Mo2 Nb2 O11 in C2, monoclinic / r²SCAN / high-frequency dielectric constant ε∞ 5.00
defect chalcopyrite CdAl₂Se₄ / r²SCAN / high-frequency dielectric constant ε∞ 5.53 / frequency of the softest optical mode at the Brillouin-zone center 67 cm^-1 / highest phonon frequency at Γ with the non-analytical term correction 397 cm^-1
Bi4 O13 Re2 in P1̄, triclinic / r²SCAN / high-frequency dielectric constant ε∞ 4.52
Li1 Np1 O4 in R3̄m, rhombohedral / r²SCAN / high-frequency dielectric constant ε∞ 8.10 / wavenumber of the softest optical phonon 104 cm^-1 / highest phonon frequency at Γ with the non-analytical term correction 913 cm^-1 / Li vibrational wavenumber (in phase with its own images) 213 cm^-1
Mg3 P2 in R3̄c, rhombohedral / r²SCAN / high-frequency dielectric constant ε∞ 7.36
Nb1 O15 P5 in C2, monoclinic / r²SCAN / high-frequency dielectric constant ε∞ 2.86 / wavenumber of the softest optical phonon -8 cm^-1 / highest phonon frequency at Γ with the non-analytical term correction 1379 cm^-1
Ge1 K2 O6 U1 in P4₂/m, tetragonal / r²SCAN / high-frequency dielectric constant ε∞ 3.28
Ag1 K2 Nb1 O4 in Amm2, orthorhombic / r²SCAN / high-frequency dielectric constant ε∞ 4.48 / frequency of the softest optical mode at the Brillouin-zone center 89 cm^-1 / highest phonon frequency at Γ with the non-analytical term correction 795 cm^-1 / average frequency of the IR-active modes 156 cm^-1
post-aragonite SrCO₃ in Pmmn, orthorhombic / r²SCAN / high-frequency dielectric constant ε∞ 2.94 / frequency of the softest optical mode at the Brillouin-zone center 19 cm^-1 / highest phonon frequency at Γ with the non-analytical term correction 1557 cm^-1 / lowest polar transverse optical phonon frequency ωTO 63 cm^-1 / zero-frequency birefringence 3.05
MgSiF6 in Fm-3m / r²SCAN / high-frequency dielectric constant ε∞ 1.81 / frequency of the softest optical mode at the Brillouin-zone center -57 cm^-1 / highest phonon frequency at Γ with the non-analytical term correction 867 cm^-1
Bi2 Hg1 Pb2 Se5 in R3̄m, rhombohedral / r²SCAN / high-frequency dielectric constant ε∞ 15.23 / frequency of the softest optical mode at the Brillouin-zone center 17 cm^-1 / highest phonon frequency at Γ with the non-analytical term correction 168 cm^-1 / mean Born effective charge Z* of lead 4.33 e / greatest of the three principal refractive indices 4.04
Y2Zr3O9 in P1 / r²SCAN / high-frequency dielectric constant ε∞ 4.49 / frequency of the softest optical mode at the Brillouin-zone center 102 cm^-1 / highest phonon frequency at Γ with the non-analytical term correction 703 cm^-1 / average frequency of the IR-active modes 254 cm^-1
Br1 Cl3 Ga1 Na1 in Cm, monoclinic / r²SCAN / high-frequency dielectric constant ε∞ 2.76
Cu2 I4 Se1 Zr1 in I4, tetragonal / r²SCAN / high-frequency dielectric constant ε∞ 8.35
Br1 In1 in Cmcm, orthorhombic / r²SCAN / high-frequency dielectric constant ε∞ 6.84 / frequency of the softest optical mode at the Brillouin-zone center 20 cm^-1 / highest phonon frequency at Γ with the non-analytical term correction 139 cm^-1 / average frequency of the IR-active modes 36 cm^-1 [lab value: electronic permittivity = 6.5]
F1 H1 Mg1 in C2/m, monoclinic / HSE06 / high-frequency dielectric constant ε∞ 2.02 / frequency of the softest optical mode at the Brillouin-zone center 64 cm^-1 / highest phonon frequency at Γ with the non-analytical term correction 1249 cm^-1
Br2 F4 Na1 Sb1 in P4₂/m, tetragonal / r²SCAN / high-frequency dielectric constant ε∞ 2.44 / wavenumber of the softest optical phonon 17 cm^-1 / highest phonon frequency at Γ with the non-analytical term correction 608 cm^-1 / Na vibrational wavenumber (in phase with its own images) 163 cm^-1
Ba3 O6 Sc2 in I4/mmm, tetragonal / r²SCAN / high-frequency dielectric constant ε∞ 3.99 / frequency of the softest optical mode at the Brillouin-zone center 68 cm^-1 / highest phonon frequency at Γ with the non-analytical term correction 680 cm^-1 / average frequency of the IR-active modes 161 cm^-1
Cs1 Li1 O4 W1 in Cc, monoclinic / r²SCAN / high-frequency dielectric constant ε∞ 2.47 / frequency of the softest optical mode at the Brillouin-zone center 27 cm^-1 / highest phonon frequency at Γ with the non-analytical term correction 975 cm^-1
Na5Si(PO4)3 in R32 / r²SCAN / high-frequency dielectric constant ε∞ 2.44 / wavenumber of the softest optical phonon 47 cm^-1 / highest phonon frequency at Γ with the non-analytical term correction 1198 cm^-1 / 1/ε∞ − 1/ε_0 0.310
Sr(N3)2 in Ccce / r²SCAN / high-frequency dielectric constant ε∞ 2.73 / frequency of the softest optical mode at the Brillouin-zone center 75 cm^-1 / highest phonon frequency at Γ with the non-analytical term correction 2273 cm^-1
Ca(N3)2 in Fddd / r²SCAN / high-frequency dielectric constant ε∞ 3.01 / wavenumber of the softest optical phonon 63 cm^-1 / highest phonon frequency at Γ with the non-analytical term correction 2258 cm^-1 / 1/ε∞ − 1/ε_0 0.192
B3 Bi1 O6 in R3, rhombohedral / HSE06 / high-frequency dielectric constant ε∞ 2.91 / frequency of the softest optical mode at the Brillouin-zone center 98 cm^-1 / highest phonon frequency at Γ with the non-analytical term correction 1516 cm^-1 [lab value: B3 Bi1 O6 (monoclinic, C2): electronic permittivity = 2.9 (single crystal, along b, 300 K, polarized IR reflectivity)]
F6 K1 Mg2 Na1 in Amm2, orthorhombic / r²SCAN / high-frequency dielectric constant ε∞ 1.95 / wavenumber of the softest optical phonon 46 cm^-1 / highest phonon frequency at Γ with the non-analytical term correction 615 cm^-1 / 1/ε∞ − 1/ε_0 0.458